First-principles data

Task: estimate the vdW-DF-C09 result for BaMnAsCl (Cm) (+2.4% biaxial strain in the (001) plane).
Answer: mean atomic volume 28 A^3/atom

In experiments on unstrained InSe (layered bulk crystal, polytype not specified, R3m), the band gap is 1.35 eV (optical transmission).
Task: estimate the DFT (PBEsol) result for InSe (I4/mcm) (-3% uniaxial strain along [001]).
Answer: computed band gap Eg 0.0 eV

Task: estimate the DFT (PBE) result for CaSnTi2O6 (Pmm2) (remark: doubtful: it includes the strain energy of another functional's geometry).
Answer: ΔEf -2.7 eV per atom

Q: What does SevenNet-l3i5 (machine-learned potential) give for ordered Mg0.5Zn0.5O (P3m1) (-1.5% biaxial strain in the (0001) plane)?
A: The mean atomic volume is 12 A^3/atom.

Experimentally, unstrained CsI (Pm-3m) has a static permittivity of 6.59.
Task: estimate the DFT (PBE) result for CsCl-type CsI (Pm-3m) (-3.6% biaxial strain in the (110) plane).
Answer: εs 8

Task: estimate the DFT (PBE) result for KScBr4 (Cmmm).
Answer: a 10.12 angstrom, unit cell dimension b 10.59 angstrom, c-axis lattice parameter 4.129 angstrom, density 3.030 g/cm^3, mean nearest-neighbor separation 2.748 angstrom and shortest Br nearest-neighbour distance 2.594 angstrom

When ScNi2 (Fd-3m) is measured, a = 6.906 Å (diffraction).
Q: What does DFT (PBEsol) give for ScNi2 (Fd-3m)?
A: The a is 6.811 angstrom, the density is 6.824 g/cm^3 and the mean nearest-neighbor separation is 2.547 angstrom.

Task: estimate the GFN1-xTB (tight binding) result for W4S3Se5 (P3m1) (P3m1 order with 30% unlike pairs).
Answer: mean atomic volume 18 A^3/atom

Q: What does PET-MAD-S 1.6 (machine-learned potential) give for Pb2SiC (Pmm2)?
A: The ΔEf is 0.4 eV per atom.

Q: What does PET-OMat-S (machine-learned potential) give for TiMoGe2Si2 (C2) (-1.2% biaxial strain in the (100) plane)?
A: The mean atomic volume is 14 A^3/atom.

Q: What does DFT (PBE) give for Al2AsSb (R3m)?
A: The C13 is 28.70 GPa, the C33 is 115.0 GPa and the C44 is 29.36 GPa.

Task: estimate the DFT (PBEsol) result for BaSrMo2O6 (P4/mmm) (-2.4% biaxial strain in the (001) plane) (remark: doubtful).
Answer: E(ε) − E(0) 23.05 meV/atom

Q: What does DFT (PBE) give for Ta3Nb2C5 (C2/m) (+1.2% biaxial strain in the (001) plane)?
A: The a is 10.64 angstrom, the unit cell dimension b is 3.204 angstrom, the c-axis lattice parameter is 7.733 angstrom, the density is 11.44 g/cm^3, the mean nearest-neighbor separation is 2.231 angstrom and the shortest C nearest-neighbour distance is 2.221 angstrom.

Experimentally, TaCo3 (Pm-3m) at ambient pressure has a volume of 12.36 Å³/atom (diffraction).
Task: estimate the DFT (PBEsol) result for L12 TaCo3 (at 1.5 GPa).
Answer: mean atomic volume 11 A^3/atom

Task: estimate the DFT-LDA result for NbMoS3Se (P3m1) (+2.4% biaxial strain in the (0001) plane).
Answer: computed band gap Eg 0.0 eV

Q: What does r2SCAN+rVV10 give for 3R-MoSe2 (+1.5% biaxial strain in the (0001) plane)?
A: The mean atomic volume is 21 A^3/atom.

Q: What does SCAN give for MnBiS2Cl (C2/m)?
A: The CBM effective mass is 0.54 m_0.

Task: estimate the DFT-LDA result for TiSi (Cmmm) (+1.6% uniaxial strain along [001]) (remark: without LO-TO splitting).
Answer: highest-frequency Γ mode without LO–TO splitting 358 cm-1

Task: estimate the DFT (PBEsol) result for AgCo (P-6m2).
Answer: density 10.08 g/cm^3, mean nearest-neighbor separation 2.663 angstrom, a 2.663 angstrom, c-axis lattice parameter 4.474 angstrom and mean Co-site bond distance (CN = 12) 2.689 angstrom

Task: estimate the DFT-LDA result for TiSTe (P3m1).
Answer: D(E) averaged from about 0.2 eV below to about 0.2 eV above EF 0.453 states/eV per atom

Experimentally, InN (F-43m) has a highest zone-centre phonon of 457 cm⁻¹ (film, Raman scattering).
Task: estimate the DFT-LDA result for wurtzite InN (P63mc) (remark: without LO-TO splitting).
Answer: highest-frequency Γ mode without LO–TO splitting 582 cm-1

Task: estimate the DFT (PBE) result for HfTi2NbO8 (Cmmm).
Answer: net magnetization 0.0 Bohr magnetons per atom

Task: estimate the DFT (PBEsol) result for Ce2BiO2 (I4/mmm) (-1.5% biaxial strain in the (100) plane).
Answer: net magnetization 0.2 Bohr magnetons per atom

Task: estimate the PW91 result for TiNbCSi (R3m) (at 6 GPa).
Answer: mean atomic volume 13 A^3/atom

Q: What does DFT (PBE) give for ordered Ta0.5Nb0.5C (Pmm2)?
A: The D(E) averaged from about 0.4 eV below to about 0.4 eV above EF is 0.731 states/eV per atom.

Task: estimate the r2SCAN meta-GGA result for LaYPt4Ga4 (P4mm) (remark: doubtful).
Answer: density of states at the Fermi energy 0.577 states/eV per atom

Task: estimate the DFT (PBE) result for SrCaTi2O6 (Cmcm).
Answer: mean atomic volume 12 A^3/atom

Task: estimate the PET-OMat-S (machine-learned potential) result for InScNAs (P3m1).
Answer: mean atomic volume 21 A^3/atom

Task: estimate the MACE-MPA-0 (machine-learned potential) result for YNbO4 (Cmmm).
Answer: GH 68.54 GPa, Young's modulus (Voigt–Reuss–Hill average) 180.0 GPa, ν (Hill average) 0.313, polycrystalline longitudinal elastic wave velocity vl 7.143 km/s, polycrystalline shear wave velocity 3.724 km/s and elastic-constant Debye temperature TD 517.6 K

Task: estimate the DFT (PBE) result for Sr2Ta2O7 (Fd-3m).
Answer: ΔEf -3.0 eV per atom

Q: What does r2SCAN meta-GGA give for NiCu2Be (P4/mmm)?
A: The D(E) averaged from about 0.2 eV below to about 0.2 eV above EF is 0.266 states/eV per atom and the mean magnitude of the group velocity on the Fermi surface is 6.818 10⁵ m/s.

When unstrained PtPb (P63/mmc) is measured, the volume is 21.49 Å³/atom (diffraction).
Task: estimate the DFT (PBEsol) result for PtPb (P6_3/mmc) (+1% biaxial strain in the (10-10) plane).
Answer: mean atomic volume 22 A^3/atom